Calculated properties

[r²SCAN] half-Heusler RuNbSb: magnetic moment = 0.00 μB per atom
[r²SCAN] RbPb2Lu4Te3 [R-3m]: formation energy = -1.08 eV per atom
[PBE] trigonal GeSiO4 [#152]: magnetic moment = 0.00 μB per atom
[r²SCAN] tetragonal EuSb2O4Br [#123]: formation energy = -1.92 eV per atom
[PBE] low-temperature monoclinic CsH2PO4: volume = 15.7 Å³ per atom; vs experimental value: volume 14.64 Å³/atom (diffraction)
[PBEsol, harmonic] behierite (TaBO4): lowest optical phonon at Γ (negative if imaginary) by PBEsol = 151 cm⁻¹, highest phonon at Γ without the LO shift by PBEsol = 985 cm⁻¹, lowest phonon among the waves that double the cell (negative if imaginary) by PBEsol = 98 cm⁻¹, most imaginary phonon (negative, or 0 if there is none) by PBEsol = 0 cm⁻¹, top of the phonon spectrum by PBEsol = 1150 cm⁻¹, mean phonon frequency by PBEsol = 535 cm⁻¹
[r2SCAN+U] triclinic V9O10 [#2]: formation energy = -2.22 eV per atom
[r2SCAN+U] Ba2NiTcO6 [P63mc]: density = 6.46 g/cm³, energy above competing phases = 18 meV/atom